Li8PNH2 [I-4] by r2SCAN (remark: doubtful: it includes the strain energy of another functional's geometry) → E_form -0.48 eV/atom
InAlO3 [C2/m] by SevenNet-0 (machine-learned potential) → cell volume per atom 12.2 Å^3/atom
MgZn4S4Se(11-20) surface [R3m], 3.9 Å thick film by r2SCAN → surface energy per unit area 0.42 J/m^2
HfSnS4 [Imma] by MACE-MPA-0 (machine-learned potential) → G_H 23.74 GPa, E_VRH 60.04 GPa, Poisson's ratio (Hill) 0.265, polycrystalline P-wave velocity 3.882 km/s, polycrystalline transverse sound velocity 2.197 km/s, elastic Debye temperature θ_D 252.4 K
Sc2ZnPb [P4/mmm] by PBEsol → cell parameter a 3.467 Å, c lattice constant 6.827 Å, density 7.337 g/cm^3, average nearest-neighbor distance 2.946 Å, shortest interatomic distance 2.901 Å
Ag3PS4(100) surface [Pmn21], 11.3 Å thick film by PBE → valence band maximum below the vacuum level 5.66 eV
ordered In1.5Ga0.5O3 [R3], W_In (site 3 of 3), substituted fraction x = 1/12 by revPBE (remark: doubtful: it includes the strain energy of another functional's geometry) → substitution energy 0.92 eV
AuAg [P-6m2] by PBEsol (remark: doubtful: it includes the strain energy of another functional's geometry) → E_form -0.02 eV/atom [experimental value: Ag0.5Au0.5 (alloy, Fm-3m): formation enthalpy -0.95 kcal/mol (solid solution)]
Ir2SbAsS2 [P21], (001) surface, 5.9 Å film by PBE (remark: doubtful: it includes the strain energy of another functional's geometry) → surface energy per unit area 1.05 J/m^2
hawleyite (CdS), (110) surface, 18.5 Å thick film by HSE06@PBE → calculated lowest direct bandgap 2.267 eV [experimental value: bulk CdS (F-43m): band gap 2.5 eV]
Si3CGe2 [P3m1], neutral C-on-Si antisite (next to 1 C), 24-atom cell, from the pure elements by PBEsol → formation energy 1.33 eV
SbSI [Pnma], Br_I, substituted fraction x = 1/8 by PBE+D3(BJ) → cell parameter a 8.416 Å, b-axis lattice constant 4.040 Å, c lattice constant 10.06 Å, avg. dopant–NN distance (2 neighbors) 2.949 Å, relative change in volume per atom -1.029 %
L21 Ni2MnSn(110) surface, 6.3 Å thick film by LDA → electron work function 4.62 eV
LuInAl2O6 [R3] by PBEsol → electron band mass 0.35 mₑ
Hf2IrPtSi2 [Pmc21], Si_i^{0}, 24-site supercell by r2SCAN → largest displacement of a host atom 0.414 Å
Ge2N2O [Cmc21] by PBE → cell parameter a 9.435 Å, b-axis lattice constant 5.843 Å, c lattice constant 5.183 Å, density 4.400 g/cm^3, average nearest-neighbor distance 1.805 Å, shortest interatomic distance 1.781 Å [experimental value: a = 9.312, b = 5.755, c = 5.105 Å (time-of-flight neutron diffraction, on the paper's own axes)]